Simulation summary

Calculations on SrMgTi2O6 (Fm-3m) with GGA-PBEsol yield a volumetric mass density of 4.399 g/cm^3, an average nearest-neighbor distance ⟨d$_{NN}$⟩ of 2.087 Å, a lattice parameter a of 7.711 Å and a mean distance between the magnesium site and the 12 closest atoms of 2.726 Å.
Calculations on a nanosheet of ordered PbS$_{0.5}$Se$_{0.5}$ (ε$_{biax}$ = +0.5% in plane) with GGA-PBEsol (remark: doubtful) yield a hole effective mass m$_{h}$* harmonically averaged over directions of 0.170 m₀.
Calculations on YNbO4 (Cmmm) (at 4.5 GPa) with GGA-PBEsol (remark: without LO-TO splitting) yield a maximum zone-center phonon frequency (no LO-TO splitting) of 809 cm-1. As measured, YNbO4 (M fergusonite (monoclinic), C2/c) at ambient pressure has a highest zone-centre phonon of 832 cm⁻¹ (Raman-active modes only, Raman spectroscopy).
Calculations on a nanosheet of GeYSbTe$_{4}$ with GGA-PBEsol yield an average nearest-neighbor distance ⟨d$_{NN}$⟩ of 2.930 Å, a thickness d from the bottommost to the topmost atom of 11.26 Å, a lattice parameter a of 4.164 Å and a mean distance between the yttrium site and the 6 closest atoms of 3.041 Å.
Calculations on MgHfO3 (R3m) with GGA-PBE (remark: doubtful) yield a mean distance between the hafnium site and the 3 closest atoms of 1.995 Å.
Calculations on EuSrSeTe (R3m) (-4.5% uniaxial strain along [0001]) with GGA-PBE yield a magnetic moment of 1.75 Bohr magnetons per atom.
With optB88-vdW, we obtain for CrPS4 (C2/m) (spins alternating (110) planes) a maximum local spin moment of 2.852 μ_B and a total energy with respect to the ferromagnetically initialized calculation of 10.72 meV per Cr atom. In experiments on CrPS4 (C2/m), the ordered moment is 2.8 μB (for Cr, give or take 0.1, at 3 K, by neutron diffraction, on a powder).
Calculations on rock-salt ScS (Fm-3m) with LDA yield an atomic volume of 16.5 Å^3/atom. When it is measured, the volume is 17.23 Å³/atom (diffraction).
Calculations on wurtzite indium nitride with GFN1-xTB (tight binding) yield a B$_{0}$ of 77 GPa. Experiment gives it a bulk modulus of 139 GPa (wurtzite, X-ray).
With PBE+D3(BJ), we obtain for ordered GaTe$_{0.75}$S$_{0.25}$ (P3m1) (-3% equibiaxial strain in (0001)) an atomic volume of 26.6 Å^3/atom.
With GGA-PBEsol, we obtain for MoReS$_{6}$ (P4/m) (under 8 GPa) an atomic volume of 19.1 Å^3/atom.
With r²SCAN, we obtain for RuCoNi$_{2}$Ge$_{4}$ (Pm) (+3% equibiaxial strain in (001)) an atomic volume of 14.2 Å^3/atom.
Calculations on TiWO$_{5}$ (I4mm) with MACE-MPA-0 (machine-learned potential) yield a lowest optical phonon frequency at Γ (imaginary shown as negative) of -133.6 cm-1.
Calculations on PtInPb (Imma) with LDA yield a volumetric mass density of 13.29 g/cm^3, an average nearest-neighbor distance ⟨d$_{NN}$⟩ of 2.784 Å, a lattice parameter a of 5.707 Å, a b lattice parameter of 6.614 Å, a unit cell dimension c of 6.848 Å and a mean distance between the indium site and the 4 closest atoms of 2.775 Å.
Calculations on ordered Sc$_{0.5}$Al$_{0.5}$N (R$\bar{3}$m) with WC yield an atomic volume of 9.8 Å^3/atom.
Calculations on PtNiSi (F$\bar{4}$3m) with GGA-PBEsol yield a formation enthalpy of -0.21 eV atom⁻¹.